Calculated properties

FeMg6Ge2 (P-62m), -3% equibiaxial strain in (11-20) by r²SCAN → magnetic moment 0.22 μB/atom
Fe7Ni (Pmmm), -2.25% equibiaxial strain in (001) by optPBE-vdW → magnetic moment 2.17 μB/atom
Mn4Fe2GaSn (Pmmm) by DFT-LDA → magnetic moment 1.40 μB/atom
Co2Pt4AuCu (P4mm), +3% equibiaxial strain in (110) by r²SCAN → magnetic moment 0.66 μB/atom
CdI2-type FeBr2 (P-3m1), spins up-up-down by r²SCAN+rVV10 → magnetic moment 0.44 μB/atom; vs experimental value: FeBr2 (P-3m1): saturation moment per atom 1.416 μB (in a saturating field, 4.2 K, magnetization above the metamagnetic transition at 3.15 T)
Cd3Y4Fe2 (P2/m) by GGA-PBEsol → magnetic moment 0.27 μB/atom
Mn2Fe3Co5 (P4/mmm), pressure: 12 GPa by GGA-PBEsol → magnetic moment 0.67 μB/atom
CoRuCu16 (C2/m) by HSE12s → magnetic moment 0.18 μB/atom
CaMn2P2 (I4/mmm), AFM stacking of FM (100) layers by GGA-PBEsol → magnetic moment 0.00 μB/atom
KErO2 (R-3m) by HSE → magnetic moment 0.75 μB/atom
VReFe4 (F-43m) by rMS-RPBEl (remark: doubtful) → magnetic moment 1.03 μB/atom
Bi2RuScO6 (P4/mmm) by r²SCAN → magnetic moment 0.13 μB/atom
MnAl3 (P42/mnm) by GGA-PBEsol → magnetic moment 0.25 μB/atom
MnSeO4 (Cmcm) by HSE → magnetic moment 0.83 μB/atom
L12 VPt3 by DFT-LDA (remark: doubtful) → magnetic moment 0.31 μB/atom; vs experimental value: saturation moment per atom 0.025 μB (4.2 K, high-field magnetization to 150 kOe)
GdO2 (C2/m) by HSE → magnetic moment 2.33 μB/atom
VPbO2 (R-3m) by mBEEF → magnetic moment 0.46 μB/atom
Hf2CoPd9 (P4/mmm) by BEEF-vdW → magnetic moment 0.23 μB/atom
Co3Ni2 (P4/mmm), +1.5% equibiaxial strain in (110) by GGA-PBEsol → magnetic moment 1.26 μB/atom; vs experimental value: unstrained Co0.6Ni0.4 (alloy, Fm-3m): saturation moment per atom 1.33 μB
Zr2Fe3Ni (R-3m) by HSE (remark: not the ground state) → magnetic moment 1.46 μB/atom
MnFe8Pd2Ni (Pmm2) by r²SCAN → magnetic moment 2.25 μB/atom
Ir3Co4Pt (P4mm) by GGA-PBEsol → magnetic moment 0.74 μB/atom
YMn2C2 (I4/mmm), on the lattice of YMn2B2 by r²SCAN → magnetic moment 0.50 μB/atom
Ba2GdSbO6 (P4/mmm), P4/mmm configuration, 67% heteroatomic pairs by HSE → magnetic moment 0.70 μB/atom